When SnSi₅ (P3m1, No. 156) (+2.4% (0001) biaxial strain) is calculated with TPSS, the theoretical band gap is 0.26 eV. We ran PBEsol on HfCr₂CN₂ (P3m1, No. 156) (remark: doubtful: it includes the strain energy of another functional's geometry) and found that its ΔH_f is -0.69 eV atom⁻¹. We ran PET-OMat-S (machine-learned potential) on Cs3BiSbCl9 (P3m1) (remark: without LO-TO splitting) and found that its highest optical phonon frequency at Γ is 289 cm^-1. We ran SCAN on NbW2Mo (C2/m) (C2/m order with 44% unlike pairs) and found that its density of states within about 0.4 eV of the Fermi energy is 0.410 states/eV per atom. When WTiC (P3m1, No. 156) is calculated with PBEsol, the atomic volume is 12.3 A^3/atom. We ran r²SCAN on CaSrSi (Pnma, No. 62) (+2% (001) biaxial strain) and found that its CBM effective mass is 0.31 m₀. We ran HSE06@PBE on ordered Ga₀.₅Al₀.₅Sb (P3m1, No. 156) and found that its theoretical min. direct gap is 0.930 eV. When Zn4SnSiO8 (I-4) is calculated with PBEsol (remark: doubtful), the directionally averaged hole effective mass (harmonic mean) is 3.382 m₀. When ZrSeTe (P63mc) (on the lattice of MoSeTe) is calculated with r2SCAN+D3(BJ), the density of states within about 0.2 eV of the Fermi energy is 0.863 states/eV per atom. In the lab, NbLiO3 (R-3c) shows a = 5.138, c = 13.499 Å (diffraction). In the lab, NbLiO3 (point group 3m, R3c) shows a density of 4.7 g/cm³ (single crystal). When paraelectric NbLiO₃ is calculated with PBE, the lattice parameter a is 5.223 Å, the lattice constant c is 13.79 Å, the ρ_calc is 4.523 g/cm³, the mean NN distance is 1.989 Å, the shortest Nb nearest-neighbour distance is 1.996 Å and the maximum first-shell bond length around niobium is 1.996 Å. When MoCuAl (Imma) (at 12 GPa) is calculated with PET-OMat-S (machine-learned potential), the atomic volume is 14.2 A^3/atom. When unstrained Si3N4 (β, P63/m) is measured, the static permittivity is 7.9 (ceramic, 298 K). We ran PBEsol on β-Si₃N₄ (under biaxial strain of +2.25% in the (112̄0) plane, other dimensions fixed) and found that its ε(0) is 8.4. When ordered AlP₀.₇₅As₀.₂₅ (I4̄2m, No. 121) is calculated with LDA, the CBM effective mass is 0.30 m₀. When GeSi₆C₇ (R3m, No. 160) is calculated with SevenNet-0+D3(BJ) (machine-learned potential), the lowest zone-center optical phonon frequency (negative if imaginary) is 90.67 cm^-1. When RbO₃Cl (R3m, No. 160) (uniaxial [11̄00] strain of +1.6%, laterally clamped) is calculated with PBE, the E(ε) − E(0) is 0.113 meV per atom and the uniaxial stress σ (positive in tension) is 0.455 GPa. When ordered K₁.₅Na₀.₅TeO₃ (P3̄, No. 147) (-3.6% (0001) biaxial strain) is calculated with optB86b-vdW, the directionally averaged hole effective mass (harmonic mean) is 2.180 m₀. We ran PBE on NiCu3 (C2/m) (+1.5% biaxial strain in the (001) plane) and found that its density of states within about 0.2 eV of the Fermi energy is 0.522 states/eV per atom. When HgCd₂BeTe₄ (Pm, No. 6) (-0.75% (010) biaxial strain) is calculated with PBE, the directionally averaged hole effective mass (harmonic mean) is 0.153 m₀, the E(ε) − E(0) is 0.941 meV per atom and the average of the two in-plane principal stresses (tension taken as positive) is -0.553 GPa. When In₂B₂P₃As (Pmm2, No. 25) is calculated with SCAN, the density of states within about 0.2 eV of the Fermi energy is 0.040 states/eV per atom. When Ni₂FeMn (Pmmm, No. 47) (+1.5% (010) biaxial strain) is calculated with PBEsol, the density of states within about 0.4 eV of the Fermi energy is 0.943 states/eV per atom, the largest local magnetic moment (spin contribution) is 2.930 μ_B, the E(ε) − E(0) is 3.453 meV per atom and the average of the two in-plane principal stresses (tension taken as positive) is 3.357 GPa. When ordered Cd₀.₅Zn₀.₅S₀.₇₅Se₀.₂₅ (P3m1, No. 156) (+0.5% (0001) biaxial strain) is calculated with PBEsol, the E(ε) − E(0) is 0.384 meV per atom and the average of the two in-plane principal stresses (tension taken as positive) is 0.542 GPa. When Ga₂InP₃ (I4̄m2, No. 119) is calculated with PBEsol, the CBM effective mass is 0.10 m₀. When ordered Na₀.₅Li₀.₅SbSe₂ (Pmm2, No. 25) (uniaxially strained by -1% along [001]) is calculated with PET-OMAD-S (machine-learned potential), the atomic volume is 23.9 A^3/atom. We ran LAK on Zr₂MgO₅ (Cmcm, No. 63) and found that its theoretical band gap is 4.98 eV. We ran GFN1-xTB (tight binding) on Al₂InBP₄ (P3m1, No. 156) (uniaxial [0001] strain of +1.5%, laterally clamped) and found that its lowest zone-center optical phonon frequency (negative if imaginary) is 45.40 cm^-1. When LiNbO3-type TaLiO₃ (under biaxial strain of +2.25% in the (0001) plane, other dimensions fixed) is calculated with PET-MAD-S 1.6+D3(BJ) (machine-learned potential), the lowest zone-center optical phonon frequency (negative if imaginary) is 136.3 cm^-1. When ordered MgTe₀.₂₅Se₀.₇₅ (R3m, No. 160) (under biaxial strain of -3% in the (0001) plane, other dimensions fixed) is calculated with PBE, the directionally averaged hole effective mass (harmonic mean) is 0.475 m₀, the E(ε) − E(0) is 16.55 meV per atom and the average of the two in-plane principal stresses (tension taken as positive) is -3.268 GPa. When W₄ZrC₅ (P6̄m2, No. 187) (in the unit cell of NbW₄C₅) is calculated with PBE, the density of states within about 0.2 eV of the Fermi energy is 0.335 states/eV per atom. When LiI (Fm-3m) is measured, the electronic permittivity is 3.8 and the refractive index is 1.96 (NaCl type, single crystal, at 470 nm). When rock-salt LiI is calculated with LDA, the mean electronic dielectric constant ε_∞ is 4.491, the zero-frequency electronic refractive index (directional average) is 2.119 and the n_e − n_o is 0.000. In the lab, TmP (Fm-3m) shows a density of 7.669 g/cm³ (X-ray) and a = 5.573 Å (NaCl type). When NaCl-type TmP is calculated with PBEsol (remark: not the ground state), the ρ_calc is 7.836 g/cm³, the mean NN distance is 2.767 Å, the lattice parameter a is 5.534 Å and the avg. NN distance at the P site (6 neighbors) is 2.767 Å. We ran PBEsol on MnFe2Ni3 (P2/m) (-2.25% biaxial strain in the (001) plane, other dimensions held) and found that its density of states within about 0.2 eV of the Fermi energy is 1.029 states/eV per atom, its spin polarization around the Fermi energy is 27.69 %, its largest local magnetic moment (spin contribution) is 2.341 μ_B and its average of the two in-plane principal stresses (tension taken as positive) is -11.92 GPa. When Ni₇Hf₄Ge₆ (Im3̄m, No. 229) is calculated with MACE-MPA-0 (machine-learned potential), the ΔH_f is -0.61 eV atom⁻¹.